DFT-LDA gives bcc elemental tin in Im-3m a volume of 25.5 A^3/atom. When Sn (I41/amd) is measured, the volume is 27.05 Å³/atom (diffraction).
r2SCAN meta-GGA predicts that V₂ZnNa₂O₇ in P-42₁m has a largest single-site spin moment (m_max) of 0.000 Bohr magnetons.
GFN1-xTB (tight binding) gives 4H-carborundum (under biaxial strain of +1% in the (10-10) plane) a volume of 11.5 A^3/atom. In the lab, unstrained SiC (24-layer polytype, R3m) shows a volume of 10.37 Å³/atom (diffraction).
r2SCAN meta-GGA predicts that Cd₂SrPAs in P4mm has a formation energy per atom of -0.61 eV/atom.
DFT-LDA gives Al₄GaInN₆ in P3m1 (remark: doubtful: it includes the strain energy of another functional's geometry) a formation energy per atom of -1.29 eV/atom.
r2SCAN meta-GGA predicts that CaMn2Sb2 in P-3m1 (at 4 GPa) has a largest single-site spin moment (m_max) of 4.139 Bohr magnetons. When CaMn2Sb2 (trigonal CaAl2Si2-type, P-3m1) at ambient pressure is measured, the ordered moment is 2.8 μB (for Mn, neutron diffraction).
GGA-PBEsol gives Ge3Si in P-6m2 a volume of 22.2 A^3/atom.
vdW-DF2 gives Al₆RhIr in P-6m2 (remark: doubtful: it includes the strain energy of another functional's geometry) a formation energy per atom of -0.50 eV/atom.
HSE03 gives BaCa2F6 in P-3m1 (on the lattice of SrCa2F6) a calculated VBM–CBM gap of 8.98 eV.
MACE-MPA-0 (machine-learned potential) predicts that Pb2ZrGeN4 in Cm has a volume of 17.3 A^3/atom.
mBJ gives TlNbO4 in Cmmm a calculated direct band gap of 2.546 eV.
GGA-PBEsol predicts that W₂TaSiGe₅ in Cm has a volume of 15.0 A^3/atom.
r2SCAN meta-GGA gives NbScLaNaO₆ in C2/m (uniaxially strained by +1% along [100]) a strain energy of 0.875 meV per atom and a stress along the uniaxial loading direction (positive for tension) of 2.376 GPa.
GGA-PBE gives indium mononitride a lowest optical phonon frequency at Γ (imaginary shown as negative) of 83.49 cm⁻¹.
GW (G₀W₀@LDA) predicts that tetragonal barium titanium oxide in P4mm (uniaxially strained by -0.5% along [001]) has a calculated VBM–CBM gap of 3.39 eV. In experiments on unstrained BaTiO3 (P4mm), the band gap is 3.2 eV.
PET-MAD-S 1.6 (machine-learned potential) gives CuSc in Cmcm a volume of 17.7 A^3/atom. In the lab, CuSc (Pm-3m) shows a volume of 17.26 Å³/atom (diffraction).
revTPSS gives ordered Ga₀.₇₅Al₀.₂₅N in Pm (under biaxial strain of -3% in the (001) plane) a directionally averaged hole effective mass (harmonic mean) of 0.520 m0.
EAM (force field) predicts that FePt3Pd2 in Pmmm (remark: without LO-TO splitting) has a maximum zone-center phonon frequency (no LO-TO splitting) of 225 cm⁻¹.
r²SCAN0 predicts that tavorite LiHFePO₅ (spins antiparallel between neighbouring (001) planes) has a calculated VBM–CBM gap of 5.08 eV.
GGA-PBEsol gives Mg₄AsCl₅ in P-62m a lattice constant a of 7.482 angstrom, a cell parameter along the c axis of 5.139 angstrom, a D_calc of 2.329 g/cc and a mean NN distance of 2.518 angstrom.
GGA-PBEsol predicts that cubic perovskite MoBaO₃ (under biaxial strain of +3% in the (110) plane) has a D_calc of 6.997 g/cc, a mean NN distance of 2.173 angstrom, a distance from molybdenum to the closest atom in its first coordination shell of 2.011 angstrom, a maximum distance from Mo to its first-shell neighbors of 2.066 angstrom and an εzz (z normal to the (110) plane) of -2.508 %. When unstrained MoBaO3 (perovskite type, Pm-3m) is measured, the density is 7.079 g/cm³ (X-ray cell volume).
DFT-LDA predicts that CaCoNiAs2 in I-4m2 (+1% biaxial strain in the (110) plane) has a magnetization M of 0.11 μB per atom.
r2SCAN meta-GGA predicts that ordered Ta₀.₅Nb₀.₅O₂ in P2₁/c (under biaxial strain of +2.4% in the (100) plane) has a volume of 12.1 A^3/atom.
DFT-LDA predicts that cubic perovskite yttrium monoaluminate has a formation energy per atom of -3.61 eV/atom. As measured, YAlO3 (perovskite, Pnma) has a formation enthalpy of -1813.4 kJ/mol (298 K).
GGA-PBEsol predicts that RuHf₂Sr₃O₉ in P4/mmm (using the Sr₃Ti₂RuO₉ cell parameters) has a magnetization M of 0.01 μB per atom.
PET-OMat-S (machine-learned potential) gives AgCrSe2 in R-3m (remark: without LO-TO splitting) a maximum zone-center phonon frequency (no LO-TO splitting) of 234 cm⁻¹. As measured, AgCrSe2 (R3m) has a highest zone-centre phonon of 263.7 cm⁻¹ (single crystal, in the basal plane, 14 K, infrared reflectivity).
SevenNet-0 (machine-learned potential) predicts that NbTiCa₂O₆ in P4/mmm (remark: without LO-TO splitting) has a maximum zone-center phonon frequency (no LO-TO splitting) of 717 cm⁻¹.
rev-vdW-DF2 predicts that Hf₄S₅SeTe₂ in P3m1 (using the Mo₄S₅SeTe₂ cell parameters) (remark: doubtful) has a density of states within about 0.4 eV of the Fermi energy of 0.545 states/eV per atom.
SCAN gives CsCl-type MgAu (uniaxially strained by +3.6% along [001]) (remark: doubtful) a strain energy of 3.133 meV per atom.
GGA-PBEsol gives SnGeSiN₄ in Cm (remark: without LO-TO splitting) a maximum zone-center phonon frequency (no LO-TO splitting) of 822 cm⁻¹.
optB88-vdW predicts that ordered Ta₀.₅Nb₀.₅S₂ in P-3m1 has a density of states within about 0.4 eV of the Fermi energy of 0.476 states/eV per atom.
PET-OMat-S (machine-learned potential) gives NaSb in P63/mmc a volume of 37.4 A^3/atom. As measured, NaSb (P21/c) has a volume of 29.80 Å³/atom (diffraction).